Q: What does r2SCAN with independent particles and HSE06's gap give for Cs3P7 [P41]?
A: The electronic contribution to the relative permittivity at the independent-particle level is 4.95, the V-number is 8.8, the polarization-dependent absorption edge shift is 0.01 eV, the photovoltaic efficiency limit for an absorber thickness of 500 nm is 3.0 % and the optical absorption coefficient α at 589 nm is 0.00 per μm.

Q: What does DFT (r2SCAN) give for BiGa(BO3)2 [C2]?
A: The density ρ is 4.98 g/cm^3 and the crystal binding energy relative to isolated atoms is 5.60 eV atom⁻¹.

Q: What does DFT (PBEsol) give for TiPd3 [I4/mmm]?
A: The magnetic moment per atom is 0.00 Bohr magnetons per atom.

Task: estimate the r2SCAN+rVV10 result for cubic antiperovskite Na3OCl.
Answer: formation energy per atom -1.68 eV atom⁻¹

Task: estimate the r2SCAN+rVV10 result for BSeF [Amm2].
Answer: magnetic moment per atom 0.00 Bohr magnetons per atom

Q: What does r2SCAN+D4 give for AlGeTe3 [R-3]?
A: The density ρ is 5.38 g/cm^3 and the decomposition energy (negative if stable) is -5 meV per atom.

Task: estimate the r2SCAN+D4 result for YO(NO3) [Pmmn].
Answer: density ρ 4.01 g/cm^3 and decomposition energy (negative if stable) 72 meV per atom

Task: estimate the DD-r2SCANH with spin-orbit coupling result for NaTaO3 [R3m].
Answer: DD-r2SCANH minimum direct gap minus fundamental gap 0.74 eV

Task: estimate the r2SCAN+rVV10 result for LiBeSb [R3m].
Answer: volume per atom 16.8 Å³/atom
When LiBeSb (P63mc) is measured, the volume is 16.78 Å³/atom (diffraction).

Task: estimate the DFT (r2SCAN) result for L12 Mn3Rh [Pm-3m].
Answer: volume per atom 14.1 Å³/atom

Task: estimate the DFT (r2SCAN) result for Y5GaGe2 [Cmcm].
Answer: density ρ 5.34 g/cm^3, decomposition energy (negative if stable) -3 meV per atom, crystal binding energy relative to isolated atoms 4.72 eV atom⁻¹ and density of states at the Fermi level 0.43 per eV per atom

Task: estimate the DFT (r2SCAN) result for CoPdBe2 [P4/mmm].
Answer: formation energy per atom -0.40 eV atom⁻¹

Task: estimate the DFT (r2SCAN) result for YRh2Zn [P4/mmm].
Answer: volume per atom 16.3 Å³/atom

Task: estimate the PBEsol, at 300 K with vibrations result for HgInSbTe [Pmm2].
Answer: finite-temperature volume V at 300 K (DFT-PBEsol, vibrations included) 35.01 Å³/atom

Q: What does r2SCAN+rVV10 give for BaAuSeF [Cmme]?
A: The formation energy per atom is -2.25 eV atom⁻¹.

Task: estimate the DFT (r2SCAN) result for MgPt2Be [P4/mmm].
Answer: formation energy per atom -0.85 eV atom⁻¹

Task: estimate the hybrid DFT (HSE06) result for CaPb3Br8 [P-43m].
Answer: computed VBM–CBM gap 3.60 eV

Q: What does r2SCAN+rVV10 give for TlHg5Cl11 [C2/m]?
A: The formation energy per atom is -0.90 eV atom⁻¹.

Q: What does r2SCAN+rVV10, from the Fermi surface give for Tl5Te3 [I4/mcm]?
A: The ⟨ωp⟩ is 2.29 eV.

Q: What does hybrid DFT (HSE06) give for Tl2CdO2 [P-3m1]?
A: The computed VBM–CBM gap is 1.21 eV.

Q: What does hybrid DFT (HSE06) give for BaSrYH7 [Cm]?
A: The computed min. direct gap is 2.55 eV.

Q: What does r2SCAN+rVV10 give for GaNHF [P3m1]?
A: The volume per atom is 10.1 Å³/atom.

Task: estimate the DFT (r2SCAN) result for 1T-hafnium(IV) telluride [P-3m1].
Answer: volume per atom 32.5 Å³/atom

Task: estimate the DFT (r2SCAN) result for Ti2SiAs3 [P-4m2].
Answer: density ρ 5.98 g/cm^3, decomposition energy (negative if stable) 77 meV per atom, crystal binding energy relative to isolated atoms 4.45 eV atom⁻¹ and density of states at the Fermi level 0.29 per eV per atom